Q: What does PW91 give for the (111) surface of fluorite-type CoSi2 [Fm-3m] (12.3 Å film)?
A: The work function is 5.05 eV.
Experimentally, CoSi2 (Fm-3m) has a work function of 4.4 eV (approximate mid-value of reported values).

Q: What does MACE-MPA-0 (machine-learned potential) give for the (0 1 0) beta-ZrSi surface [#63] (14.8 Å film)?
A: The surface energy is 1.87 J/m².

Q: What does PBE give for Hf3N4 [I-43d] (remark: doubtful: it includes the strain energy of another functional's geometry)?
A: The formation energy is -1.46 eV per atom.

Q: What does r2SCAN give for the (1 0 0) rutile SnO₂ surface (7.1 Å film) (remark: doubtful: it includes the strain energy of another functional's geometry)?
A: The surface energy is 1.48 J/m².

Q: What does LDA give for a two-dimensional structure of WMoSTe₃ [#26] (1 layer) (remark: doubtful)?
A: The ionization energy is 4.89 eV.

Task: estimate the PBEsol result for the (11-20) surface of CuZn [R-3m] (7.8 Å film).
Answer: surface energy 1.93 J/m²

Q: What does PBE give for tellurium substituting for sulfur (TeS) (site 2 of 5) in MgCd₂Zn₂S₅ [#160] (1 in 20)?
A: The substitution energy is 1.55 eV.

Task: estimate the PBE result for bismuth substituting for rhenium (BiRe) in a sheet of MoReS₄ (under +1.6% of biaxial strain in its plane, 25% Bi).
Answer: height between the outermost atoms 3.327 Å, mean distance from the doped site to its 6 nearest neighbours 2.728 Å and change in area per atom 0.000 %

Task: estimate the PBEsol result for the (0 0 1) GeSiO₄ surface [#14] (7.0 Å film).
Answer: electron affinity 4.26 eV

Task: estimate the PBE result for sphalerite-type CdSe.
Answer: volume 29.8 Å³ per atom
In the lab, CdSe (P63mc) shows a volume of 28.05 Å³/atom (diffraction).

Task: estimate the MACE-MPA-0 (machine-learned potential) result for MgScSe₂I [#119].
Answer: lowest optical phonon at the zone centre (negative if imaginary) 50.27 cm⁻¹

Q: What does r2SCAN+rVV10 give for the (1 1 0) Heusler MnCo₂Sb surface (8.4 Å film)?
A: The magnetic moment is 1.47 μB per atom.